HSE06 hybrid DFT gives P substituting for Se in SrFe$_2$OSe$_2$ in Pmmn (sublattice concentration 1/8) (remark: not the ground state; doubtful: the k-points may have missed a band edge, or a crossing of bands) a calculated widest gap near the Fermi level of 0.920 eV and a calculated gap between filled and empty levels of 0.134 eV.
SevenNet-0 (machine-learned potential) predicts that SrZn$_2$P$_2$ in I4/mmm (remark: without LO-TO splitting) has a top optical phonon of 294 cm⁻¹. Experiment gives SrZn2P2 (P-3m1) a highest zone-centre phonon of 313 cm⁻¹ (film, Raman).
HSE06 hybrid DFT gives Pt$_4$GaSi in P4/mmm a density of states within about 0.4 eV of the Fermi level of 0.137 states/eV per atom.
PBEsol+DMFT gives Pt4NiAl2Co3 in Amm2 a largest lasting moment of a d shell in the paramagnet of 1.443 μB, a largest instantaneous moment of a d shell of 1.827 μB and a mass enhancement of the quasiparticles of 3.903.